C8H5NO2 (P-1): theory against experiment

Volume: calculated: r²SCAN+rVV10 9.83 Å³/atom | measured: 10.58 Å³/atom (296 K, diffraction)